Calculated properties

At the PET-OMAD-S (machine-learned potential) level, Cs2AuTlI6 (P4/mmm) shows a cell volume per atom of 41.6 Å3/atom. According to DFT (LDA), Ge4SnC3 (P3m1) (+1.5% (0001) biaxial strain) has a cell volume per atom of 15.4 Å3/atom. According to MACE-MPA-0 (machine-learned potential), ordered Hf0.6Zr0.4O2 (I4/mmm) (+3% (001) biaxial strain) has a cell volume per atom of 11.7 Å3/atom. According to CHGNet 0.3.0 (machine-learned potential), antifluorite Mg2Ge (Fm-3m) has a cell volume per atom of 22.1 Å3/atom. According to EAM (force field), FePtPd2 (Fm-3m) (at a pressure of 2 GPa) has a cell volume per atom of 13.6 Å3/atom. At the MACE-MPA-0 (machine-learned potential) level, TaW (Pm-3m) shows a cell volume per atom of 17.1 Å3/atom. At the DFT-PBE level, Tl2PBr (P4/mmm) shows a cell volume per atom of 27.9 Å3/atom. According to DFT-PBE, ordered Sn0.25Si0.75 (C2/m) has a cell volume per atom of 23.8 Å3/atom. At the vdW-DF-C09 level, IrCo2Ni (Pmm2) shows a cell volume per atom of 11.5 Å3/atom. According to PET-OMat-S (machine-learned potential), ZnFe2HfO6 (R3) has a cell volume per atom of 11.2 Å3/atom. At the DFT-PBE level, hcp metallic silver (P6_3/mmc) shows a cell volume per atom of 17.9 Å3/atom. As measured, Ag (P63/mmc) has a volume of 17.81 Å³/atom (diffraction). According to PET-OMAD-S (machine-learned potential), W2MoGeSi5 (Cm) has a cell volume per atom of 13.6 Å3/atom. According to SevenNet-l3i5 (machine-learned potential), SnSiO3 (P2/c) has a cell volume per atom of 14.0 Å3/atom. According to PET-MAD-S 1.6+D3(BJ) (machine-learned potential), beta-gallium monoselenide (P6_3/mmc) (+0.8% (0001) biaxial strain) has a cell volume per atom of 24.7 Å3/atom. Experimentally, unstrained GaSe (P63/mmc) has a volume of 24.13 Å³/atom (diffraction). According to DFT-PBEsol, AuInO2 (P63/mmc) (+2.4% uniaxial strain along [11-20]) has a cell volume per atom of 14.8 Å3/atom. At the DFT-PBEsol level, cubic fluorite ceric oxide (at a pressure of 16 GPa) shows a cell volume per atom of 12.3 Å3/atom. Measurements on CeO2 (Fm-3m) at ambient pressure find a volume of 13.19 Å³/atom (295 K, diffraction). At the SCAN level, CsCl-type AuMg (+3.6% strain applied along the [001] axis) shows a cell volume per atom of 16.9 Å3/atom. Experimentally, unstrained AuMg (Pm-3m) has a volume of 17.48 Å³/atom (diffraction). At the PET-OMat-S+D3(BJ) (machine-learned potential) level, ordered Sc0.8In0.2N (I4/m) shows a cell volume per atom of 11.5 Å3/atom. At the SevenNet-0 (machine-learned potential) level, BiSeCl (Pnma) (at 4.5 GPa) shows a cell volume per atom of 26.1 Å3/atom. At the GFN1-xTB (tight binding) level, CuPt-ordered Ga0.5Al0.5As (-2.25% strain applied along the [0001] axis) shows a cell volume per atom of 22.6 Å3/atom. At the PET-OMat-S (machine-learned potential) level, ordered PbZr0.5Ti0.5O3 (I4/m) shows a cell volume per atom of 13.5 Å3/atom. According to MACE-MPA-0 (machine-learned potential), ordered Cd0.5Zn0.5MnS2 (Pm) (remark: not the ground state) has a cell volume per atom of 22.6 Å3/atom. At the PET-MAD-S 1.6 (machine-learned potential) level, Nb2CSi (R-3m) (at a pressure of 5 GPa) shows a cell volume per atom of 13.7 Å3/atom. At the DFT-PBEsol level, Ti6C5N (P-3m1) shows a cell volume per atom of 9.8 Å3/atom.